Computed values

Ga3InN2As2 (No. 160), substitutional carbon on the nitrogen site (CN) (next to 3 Ga and 1 In), sublattice concentration 1/8 by r2SCAN+rVV10 → computed E_gap (HOMO-LUMO) 0.000 eV
GaNi3LaB (No. 162), neutral nickel on the gallium site (NiGa), vs. pure elements, 36 atoms/cell by PET-OMat-S (machine-learned potential) → formation energy E_f 0.35 eV
CuYBC (No. 129), substitutional nickel on the copper site (NiCu), sublattice concentration 1/8 by r2SCAN meta-GGA → electronic DOS in a window of about ±0.4 eV centered on the Fermi energy 0.285 states/eV per atom
InGaAl2P4 (I-42m), (100) surface, 11.1 Å film by DFT (PBEsol) → surface energy γ 1.16 J/m2
Ni2ZrSi2 (No. 69) by DFT (PBEsol) → cell volume per atom 13.4 Å^3/atom; vs experimental value: Ni2ZrSi2 (I4/mmm): volume 13.61 Å³/atom (diffraction)
NiMnYGe2 (No. 119) by DFT (PBEsol) → cell volume per atom 16.2 Å^3/atom
IrAsTe (P213), (001) surface, 12.3 Å film by HISS → computed E_g (direct) 1.120 eV
Cu5Ge (Cmmm), neutral Ge-on-Cu antisite (site 1 of 3), 36-atom cell, Ge-rich by DFT (PBEsol) (remark: doubtful) → formation energy E_f 0.64 eV
AlB2-type ScB2, substitutional selenium on the boron site (SeB), sublattice concentration 1/16 by r2SCAN meta-GGA → electronic DOS in a window of about ±0.4 eV centered on the Fermi energy 0.245 states/eV per atom
TaZrC2 (100) surface (No. 129), 6.4 Å thick by r2SCAN meta-GGA → work function Φ 3.60 eV
Sn4AuCo2 (No. 166) by MACE-MPA-0 (machine-learned potential) → enthalpy of formation -0.12 eV per atom
Ti4Mo (P21/m), (010) surface, 8.7 Å film by r2SCAN meta-GGA → work function Φ 4.21 eV